Simulation summary

monoclinic Y6ScInN8 (space group #12) / PBEsol / volume 13.7 Å³ per atom
Cd3Zn2S3Se2 (space group Cm), +1.5% uniaxial strain along [001] / r²SCAN / volume 24.3 Å³ per atom
orthorhombic RuNi3 (space group #59) / CHGNet 0.3.0 (machine-learned potential) / volume 11.5 Å³ per atom
rhombohedral AlSc3O6 (space group #146) / rigid-ion Morse (force field) / volume 10.9 Å³ per atom
hexagonal Na2MgPb (space group #194) / PBE / volume 29.4 Å³ per atom [measured: volume = 28.75 Å³/atom (293 K, diffraction)]
monoclinic Hf2ZrWC4 (space group #12), -1.5% biaxial strain in the (100) plane / PBEsol / volume 11.5 Å³ per atom
orthorhombic HfVO4 (space group #65), +2.25% uniaxial strain along [001] / PBE / volume 11.5 Å³ per atom
FeB-type hafnium monosilicide (space group #62), -2% uniaxial strain along [100] / PBEsol / volume 16.5 Å³ per atom [measured: unstrained HfSi (Pnma): volume = 16.97 Å³/atom (diffraction)]
orthorhombic Ti2SeS (space group #25), +1.2% biaxial strain in the (010) plane / GFN1-xTB (tight binding) / volume 17.4 Å³ per atom
tetragonal LaNiBN (space group #129) / PBEsol / volume 12.6 Å³ per atom [measured: volume = 13.29 Å³/atom (diffraction)]
monoclinic SnGe3Si2N8 (space group #6), +1.6% uniaxial strain along [100] / MACE-MPA-0 (machine-learned potential) / volume 12.7 Å³ per atom
orthorhombic CsFeSe2 (space group #71), spins alternating (100) planes / PBE / volume 33.5 Å³ per atom
double perovskite La2CrFeO6 (space group #148), -1.5% uniaxial strain along [1-100] / PBEsol / volume 11.6 Å³ per atom
hexagonal W3MoS8 (space group #187), at 2 GPa / PBE+D3(BJ) / volume 16.8 Å³ per atom
Cd4Se3S (space group P-43m), -0.5% biaxial strain in the (001) plane / CHGNet 0.3.0 (machine-learned potential) / volume 29.0 Å³ per atom
2H-WS2 (space group P63/mmc) / optB88-vdW / volume 18.3 Å³ per atom [measured: volume = 17.68 Å³/atom (diffraction)]
body-centered cubic magnesium metal / MEAM (force field) / volume 22.8 Å³ per atom [measured: Mg (P63/mmc): volume = 23.79 Å³/atom (diffraction)]
cubic MoCd6 (space group #225) / PBEsol / volume 20.9 Å³ per atom
w-BN (space group P63mc), +2% uniaxial strain along [1-100] / PET-OMAD-S (machine-learned potential) / volume 6.0 Å³ per atom [measured: unstrained BN (F-43m): volume = 5.91 Å³/atom (diffraction)]
monoclinic HfPtSe4 (space group #10), at 4 GPa / PBE+D3(BJ) / volume 20.6 Å³ per atom
monoclinic WTi3Si3Ge (space group #6), +2.4% biaxial strain in the (001) plane / r²SCAN / volume 15.4 Å³ per atom
tetragonal Ca2TiZrO6 (space group #124) / PBEsol / volume 12.0 Å³ per atom
Ti3WGe3Si5 (space group P2) / PBE / volume 14.7 Å³ per atom
NaAlTe2 (space group I4/mcm), -1.5% biaxial strain in the (001) plane / PBE / volume 29.5 Å³ per atom
M'-yttrium tantalate (space group #13) / PBEsol / volume 12.1 Å³ per atom [measured: volume = 12.25 Å³/atom (diffraction)]
h-tungstic oxide (space group #191) / PBE / volume 15.4 Å³ per atom [measured: volume = 14.99 Å³/atom (diffraction)]
trigonal CdZnS2 (space group #156), +1.2% biaxial strain in the (10-10) plane / PBE / volume 23.3 Å³ per atom
Cs2NaBiI6 (space group P4/mmm), P4/mmm order with 33% unlike pairs / PBE / volume 50.7 Å³ per atom
cubic Pb3WS6 (space group #225) / PBEsol / volume 24.9 Å³ per atom
low quartz (silicon dioxide) / rigid-ion Morse (force field) / volume 12.7 Å³ per atom [measured: volume = 12.56 Å³/atom (298 K, diffraction)]
rhombohedral MoIr (space group #166), +3% biaxial strain in the (0001) plane / SevenNet-0 (machine-learned potential) / volume 15.6 Å³ per atom [measured: unstrained MoIr (Pmma): volume = 14.64 Å³/atom (diffraction)]
orthorhombic TiNbVN3 (space group #44), +1.5% biaxial strain in the (100) plane / MACE-MPA-0 (machine-learned potential) / volume 9.9 Å³ per atom